r²SCAN predicts that Na2(N3)(OCN) (R3m) has a volume of 14 Å³/atom.
PBE gives demartinite (K2SiF6) (P63mc) a volume of 15 Å³/atom. Experiment gives K2SiF6 (P63mc) a volume of 14.16 Å³/atom (diffraction).
r²SCAN gives KTi2F9 (potassium titanium fluoride) (P4/mmm) a volume of 19 Å³/atom.
r2SCAN+D4 gives F3OP (R3m) a volume of 16 Å³/atom.
r²SCAN predicts that Ca2FeCrO6 (P21/c) has a volume of 11 Å³/atom.
r²SCAN predicts that Lu2B3 (Cmcm) has a volume of 13 Å³/atom.
r2SCAN+rVV10 predicts that YSb (yttrium antimonide) (P63/mmc) has a volume of 36 Å³/atom. When YSb (Fm-3m) is measured, the volume is 29.28 Å³/atom (diffraction).
r²SCAN gives Ra2LaTaO6 (radium lanthanum tantalum oxide) (C2/m) a volume of 17 Å³/atom.
r²SCAN gives LiSn intermetallic (R-3m) a volume of 20 Å³/atom. Measurements on LiSn (P2/m) find a volume of 20.53 Å³/atom (diffraction).
r²SCAN predicts that CsZr2Se6 (cesium zirconium selenide) (Immm) has a volume of 27 Å³/atom.
r2SCAN+rVV10 predicts that Pt3Tl2Sb (platinum thallium antimonide) (P-6m2) has a volume of 21 Å³/atom.
r²SCAN predicts that Lu2Ag2Al intermetallic (P4/mbm) has a volume of 22 Å³/atom.
r2SCAN+U predicts that CaVO3 (P21/c) has a volume of 11 Å³/atom.
PBE gives Be4F8O5P2 (C2) a volume of 23 Å³/atom.
PBE predicts that Rh2TiSi (rhodium titanium silicide) (Pnma) has a volume of 15 Å³/atom.
optB86b-vdW predicts that CsAgS (cesium silver sulfide) (Cmcm) has a volume of 32 Å³/atom.